Simulation summary

| crystal | symmetry | system | observed | functional | remark | result |
|---|---|---|---|---|---|---|
| cubic cesium lead trifluoride | - | - | volume 21.77 Å³/atom (diffraction) | PET-MAD-S 1.6+D3(BJ) (machine-learned potential) | - | volume per atom 22.3 Å³/atom |
| Zn4ReGa | F-43m | - | - | MS2 | - | DOS within ~0.2 eV of EF 0.618 states/eV per atom |
| Si₂Sn | Cm | +3.6% uniaxial strain along [100] | - | GGA-PBEsol | - | distance from Si to its farthest first-shell neighbor 2.602 angstrom; mean strain normal to the load axis -0.902 % |
| In₈N₅P₃ | P3m1 | -1.5% biaxial strain in the (0001) plane | - | WC | - | calculated E_gap 0.00 eV |
| GeSi₂ | P3m1 | +1% uniaxial strain along [0001] | - | HSE06@PBE | - | calculated Eg (direct) 1.972 eV |
| AgCu₂F₄ | Cmmm | - | - | GGA-PBE | - | net magnetization 0.14 μ_B/atom |
| Zn3P2 | Pn-3m | - | - | revTPSS | - | DOS within ~0.2 eV of EF 0.102 states/eV per atom |
| TiPtS2Se2 | P-3m1 | +3% biaxial strain in the (0001) plane | - | GFN1-xTB (tight binding) | doubtful: it relaxed to a cell whose proportions differ from the given one's by over 8% | DOS within ~0.2 eV of EF 0.825 states/eV per atom; energy relative to the unstrained structure 10.14 meV per atom; average of the two in-plane principal stresses (tension taken as positive) 3.006 GPa |
| Heusler MgNi2In | Fm-3m | +0.75% biaxial strain in the (001) plane | - | r²SCAN | - | electronic DOS g(EF) 0.595 states/eV per atom; avg. Fermi velocity vF 5.916 10⁵ m/s |
| CaLaTi2O6 | Fm-3m | on the lattice of CaLaRu2O6 | - | GGA-PBE | - | calculated E_gap 0.00 eV |
| A15 IrMo₃ | - | +1.5% biaxial strain in the (110) plane | unstrained IrMo3 (Pm-3n): band gap 0 eV (a metal, no gap) | DFT-LDA | - | calculated E_gap 0.00 eV |
| Hf₃N₅TiZr | Imm2 | - | - | PET-OMAD-S (machine-learned potential) | - | volume per atom 11.1 Å³/atom |
| Mo5Ag | P2/m | - | - | EAM (force field) | - | bulk modulus B0 206 GPa |
| CoInNi | P6₃/mmc | at 16 GPa | - | GGA-PBE | - | volumetric strain -9.297 % |
| Si₁₁Sn | C2 | - | - | GW (G0W0@PBE) | - | calculated E_gap 0.99 eV |
| AlCu₂InTe₄ | I4̄ | +2.4% uniaxial strain along [110] | - | r2SCAN+rVV10 | doubtful | electron effective mass 0.22 m_e |
| lead metastannate | Amm2 | +2.25% biaxial strain in the (010) plane | unstrained PbSnO3 (Fd-3m): band gap 2.8 eV (powder, UV-vis diffuse reflectance) | HSE | - | calculated E_gap 1.91 eV |
| GeSi5 | C2/m | -1% uniaxial strain along [001] | - | GFN1-xTB (tight binding) | - | volume per atom 22.3 Å³/atom |
| NbWCN | Pmm2 | - | - | r²SCAN | - | volume per atom 10.7 Å³/atom |
| GeSiO4 | Cmmm | +1.5% biaxial strain in the (001) plane | - | PET-OMAD-S+D3(BJ) (machine-learned potential) | - | energy relative to the unstrained structure 5.322 meV per atom; average of the two in-plane principal stresses (tension taken as positive) 6.394 GPa |
| PbCd4S4Se | I-4m2 | - | - | RPBE | doubtful: it includes the strain energy of another functional's geometry | E_form -0.50 eV/atom |
| NiPd | R3̄m | +0.75% biaxial strain in the (0001) plane | - | MEAM (force field) | - | volume per atom 13.3 Å³/atom |
| Ga5SbP4As2 | Cm | - | - | GGA-PBEsol | - | E_form -0.18 eV/atom |
| Ru2CoNiSi8 | P4mm | - | - | GGA-PBE | - | DOS within ~0.4 eV of EF 0.412 states/eV per atom |
| GeNi₂Pt₂Si₃ | Pm | - | - | GGA-PBE | doubtful: it includes the strain energy of another functional's geometry | E_form -0.50 eV/atom |
| Li₃PS₂Se₂ | Fmm2 | -4.5% uniaxial strain along [001] | - | GGA-PBE | - | hole eff. mass (directional harmonic avg.) 1.101 m_e; energy relative to the unstrained structure 1.447 meV per atom; stress along the uniaxial loading direction (positive for tension) -0.476 GPa |
| N₂NbV | P4/mmm | - | - | GGA-PBE | - | crystallographic density Dx 7.163 g/cm³; ⟨dNN⟩ 2.143 angstrom; unit-cell parameter a 3.049 angstrom; unit cell dimension c 4.286 angstrom; average of the 6 shortest interatomic distances from the V site 2.152 angstrom |
| La₂NiO₄ | I4/mmm | - | - | GGA-PBEsol | - | E_form -2.72 eV/atom |
| HInO₂ | Pmn2₁ | -3.6% biaxial strain in the (001) plane, other dimensions held | - | r2SCAN+D4 | - | energy relative to the unstrained structure 30.17 meV per atom; average of the two in-plane principal stresses (tension taken as positive) -13.94 GPa |
| GeSc₂Te₄ | - | freestanding sheet | - | GGA-PBEsol | - | unit-cell parameter a 4.098 angstrom; ⟨dNN⟩ 2.861 angstrom; vertical height h between the lowest and highest atoms 10.28 angstrom; distance from tellurium to the closest atom in its first coordination shell 2.810 angstrom; distance from Te to its farthest first-shell neighbor 3.032 angstrom |
| C₂Nb₂TaW | P3m1 | P3m1 order with 10% unlike pairs | - | GGA-PBE | - | crystallographic density Dx 11.62 g/cm³; ⟨dNN⟩ 2.172 angstrom; unit-cell parameter a 3.115 angstrom; unit cell dimension c 19.54 angstrom |
| barium plumbate | Imma | -1% uniaxial strain along [100] | - | r²SCAN | doubtful: the gap is so narrow that the bands may be inverted | electron effective mass 0.53 m_e |